First-principles data

[r²SCAN] cubic MgLaScCd (F-43m, cubic): volume per atom = 27 Å³ per atom
[PBEsol] tetragonal CaZnGa2Al (I-4m2, tetragonal), +3% biaxial strain in the (001) plane: D(E) averaged from about 0.2 eV below to about 0.2 eV above EF = 0.253 states/eV per atom, average of the two in-plane principal stresses (tension taken as positive) = 3.513 GPa
[r²SCAN] monoclinic MgRuSn2O6 (C2/m, monoclinic) (remark: doubtful: it relaxed to a cell whose proportions differ from the given one's by over 8%): volume per atom = 12 Å³ per atom
[PBEsol] cubic NbPt3 (Pm-3m, cubic): volume per atom = 15 Å³ per atom [lab value: NbPt3 (P21/m): volume = 15.35 Å³/atom (diffraction)]
[HSE06] tetragonal MgHg4STe4 (I-4m2, tetragonal): calculated E_gap = 0.5 eV
[r²SCAN] Ba2SrSeO6 (Fm-3m) (remark: doubtful: it includes the strain energy of another functional's geometry): formation enthalpy = -2.4 eV atom⁻¹
[HSE06] tetragonal HfInSe (P4/nmm, tetragonal): D(E) averaged from about 0.2 eV below to about 0.2 eV above EF = 0.286 states/eV per atom
[r²SCAN] cubic Ag3SO4F (P-43m, cubic), at 4 GPa: volume per atom = 13 Å³ per atom
[PBEsol] tetragonal AgScGeO4 (I-4, tetragonal): θD^el = 231.3 K
[HISS] hexagonal YNi2Zn3 (P6/mmm, hexagonal): calculated E_gap = 0.0 eV
[PET-MAD-S 1.6 (machine-learned potential)] orthorhombic Ba2Zn2Al (Immm, orthorhombic): formation enthalpy = -0.3 eV atom⁻¹
[SCAN+rVV10] triclinic MgGa2Se3Te (P1, triclinic), +1.5% uniaxial strain along [010]: volume per atom = 27 Å³ per atom
[PBEsol] orthorhombic In2B3P2Sb3 (Imm2, orthorhombic) (remark: doubtful): D(E) averaged from about 0.2 eV below to about 0.2 eV above EF = 0.209 states/eV per atom
[optPBE-vdW] orthorhombic Zr2AlSiGe (Imm2, orthorhombic): D(E) averaged from about 0.2 eV below to about 0.2 eV above EF = 0.436 states/eV per atom
[PET-OMAD-S (machine-learned potential)] orthorhombic W2RuPt (Cmmm, orthorhombic): volume per atom = 15 Å³ per atom
[HSE12] orthorhombic GeSiC (Imm2, orthorhombic), -1.5% uniaxial strain along [100]: volume per atom = 14 Å³ per atom
[HSE06] Sn4PbSi3 (R3m): calculated E_gap = 0.0 eV
[PBEsol] trigonal Nb3RuN4 (P-3m1, trigonal) (remark: without LO-TO splitting): highest Γ-point phonon frequency = 586 cm⁻¹
[SevenNet-0 (machine-learned potential)] hexagonal Ca2AuCuP2 (P-6m2, hexagonal), -0.5% biaxial strain in the (10-10) plane (remark: without LO-TO splitting): highest Γ-point phonon frequency = 311 cm⁻¹
[PBEsol] tetragonal YPdAuAg (I-4m2, tetragonal): lowest optical phonon frequency at Γ (imaginary shown as negative) = 99.54 cm⁻¹, phonon-limited in-plane resistivity ρab at 300 K = 9.619 micro-ohm cm, phonon resistivity ρph parallel to c at T = 300 K = 12.65 micro-ohm cm, dimensionless electron–phonon coupling λel-ph = 0.176, electron mean free path λ (300 K) = 17.31 nm
[HSE06+D3(BJ)] triclinic AgC2SeSO6F6 (P1, triclinic): formation enthalpy = -1.1 eV atom⁻¹
[HSE06] Fe2PdAl3 (P-3m1) (remark: doubtful: the cells may be in different spin or electronic states, so their differences needn't come from the stated change): E_mix (ref. FeAl and PdAl, both Pm-3m) = 129.3 meV atom⁻¹
[r2SCAN+D3(BJ)] orthorhombic LaPdZn2Al (Imm2, orthorhombic): volume per atom = 19 Å³ per atom
[DSH+SOC] CdS (P42/mnm): calculated E_gap = 2.9 eV [lab value: CdS (phase not stated): band gap = 2.42 eV (direct, bulk)]